In the lab, unstrained SnTe (Fm-3m) shows a volume of 31.11 Å³/atom (diffraction). Calculations on tin telluride (Pnma, orthorhombic) ((100)-plane biaxial strain: -1%) with r²SCAN+rVV10 yield a volume of 31.7 Å³ per atom. In experiments on unstrained GaSe (P63/mmc), the volume is 24.24 Å³/atom (diffraction). With r²SCAN+D3(BJ), we obtain for β-GaSe (P63/mmc) (+2% biaxial strain in the (10-10) plane) a volume of 25.4 Å³ per atom. With SCAN, we obtain for B3As2Sb (P3m1) a volume of 15.1 Å³ per atom. With DFT-r2SCAN, we obtain for ullmannite-type IrSbSe (P213) a volume of 20.1 Å³ per atom. Calculations on Ba2CN2O (R-3m) with DFT-PBEsol yield a volume of 20.0 Å³ per atom. Calculations on Au1 Pt1 Ru1 V1 (Pmmm, orthorhombic) ((100)-plane biaxial strain: -3%) with r²SCAN+D3(BJ)-ATM (remark: doubtful) yield a volume of 14.4 Å³ per atom. Calculations on MgCN2 (I-42d) with PET-OMat-S (machine-learned potential) yield a volume of 14.3 Å³ per atom. With DFT-HSE06, we obtain for Ag3 Bi1 Se4 (P-43m, cubic) a volume of 28.6 Å³ per atom.